Computed values

antifluorite Rb2S in Fm-3m was studied in HSEsol, where its calculated least direct gap equals 3.37 eV. BeAl6O10 in P21/c was studied in HSE06+D3, where its calculated least direct gap equals 7.68 eV. Within r2SCAN0, Sr$_{3}$Cr$_{2}$O$_{8}$ in R$\bar{3}$m is found to have a calculated least direct gap of 3.43 eV. Na2O in Fm-3m was studied in LAK, where its calculated least direct gap equals 2.79 eV. Within DFT-HSE06, CuF in F-43m is found to have a calculated least direct gap of 0.49 eV. Within DFT (LDA), antifluorite Mg$_{2}$Si is found to have a calculated least direct gap of 1.99 eV. As measured, it has a smallest direct gap of 2.17 eV (roughly, at 77 K, by reflectivity). Pd$_{3}$P$_{2}$S$_{8}$ in P$\bar{3}$m1 (on the r2SCAN+rVV10 structure) was studied in G₀W₀@r2SCAN, where its calculated least direct gap equals 2.73 eV. marcasite-type RuSb2 in Pnnm was studied in r2SCAN+D4, where its calculated least direct gap equals 0.60 eV. Measurements on it find a smallest direct gap of 0.79 eV (orthorhombic marcasite-type, single crystal, along c, infrared reflectivity). AuTeI in P2$_{1}$/c (on the r2SCAN+rVV10 structure) was studied in QSGW, where its calculated least direct gap equals 1.73 eV. As measured, it has an optical gap of 0.9 eV (approximate value, spectral reflectance). CsPbI$_{2}$Br in Pnma (on the r2SCAN+rVV10 structure) was studied in evGW0, where its calculated least direct gap equals 3.36 eV. BeTe in F-43m (on the r2SCAN structure) was studied in G₀W₀@r2SCAN, where its calculated least direct gap equals 5.07 eV. As measured, it has a smallest direct gap of 4.2 eV. Within rev-vdW-DF2, AgBiP$_{2}$S$_{6}$ in P$\bar{1}$ is found to have a calculated least direct gap of 1.27 eV. Experimentally, AgBiP2S6 (P-1) has a band gap of 1.7 eV (powder, 295 K, diffuse reflectance). Within r2SCAN0, K$_{3}$B$_{6}$O$_{10}$Cl in R3m (on the r2SCAN structure) is found to have a calculated least direct gap of 7.99 eV. Within revPBE, Sr$_{2}$CdGe$_{2}$OS$_{6}$ in P$\bar{4}$2$_{1}$m is found to have a calculated least direct gap of 2.32 eV. In the lab, it shows a band gap of 2.95 eV (optical). Within HSEsol, Rb$_{3}$Ta$_{2}$AsS$_{11}$ in Cc is found to have a calculated least direct gap of 2.84 eV. Experiment gives Rb3Ta2AsS11 (Cc) an optical gap of 2.21 eV (powder, electronic absorption spectroscopy). Within HSE06 with spin-orbit coupling, rhombohedral BiI$_{3}$ in R$\bar{3}$ (on the r2SCAN+rVV10 structure) is found to have a calculated least direct gap of 1.88 eV. Experimentally, it has a smallest direct gap of 1.96 eV (single crystal, spectroscopic ellipsometry).